{"formula": "orthorhombic Al3GaSb2Bi2", "sg": "Fmm2", "case": "uniaxial strain ε = -3% along [010]", "xc": "HSE06", "theoretical smallest direct gap [eV]": 0.663, "energy relative to the unstrained cell [meV/atom]": 7.133, "uniaxial stress, positive in tension [GPa]": -2.523}
{"formula": "InGaZnO4", "sg": "R3m", "case": "at 2.5 GPa", "xc": "evGW0@PBEsol", "theoretical smallest direct gap [eV]": 3.350, "measured": "InGaZnO4 (R-3m) at ambient pressure: band gap = 3.27 eV (powder, optical gap)"}
{"formula": "tetragonal Mo8Ta", "sg": "I4/mmm", "xc": "HSE12", "theoretical band gap [eV]": 0.00}
{"formula": "tetragonal Cr2MoV3W2", "sg": "I4mm", "xc": "r2SCAN", "density [g/cm³]": 10.91, "mean distance to the nearest neighbour [Å]": 2.582, "lattice constant a [Å]": 4.267, "lattice constant c [Å]": 12.05, "mean distance from Mo to its 8 nearest neighbours [Å]": 2.639, "mean distance from V to its 8 nearest neighbours [Å]": 2.608}
{"formula": "DyVO4", "sg": "I41/amd", "xc": "PBEsol", "net magnetic moment [μB per atom]": 0.83}
{"formula": "Sr2AuAs", "sg": "R-3m", "xc": "PBEsol on HSE06 bands+SOC", "electron mobility at 300 K (mean over directions) [cm²/(V s)]": 217.1, "electron mobility at 300 K (in the basal plane) [cm²/(V s)]": 173.9, "electron mobility at 300 K (along c) [cm²/(V s)]": 303.7}
{"formula": "tetragonal ZnPd3Li2", "sg": "P4/mmm", "xc": "PBEsol", "volume [Å³ per atom]": 13.0}
{"formula": "tetragonal Zn2Pd3Mo", "sg": "P4/mmm", "xc": "PBEsol", "bulk modulus [GPa]": 194}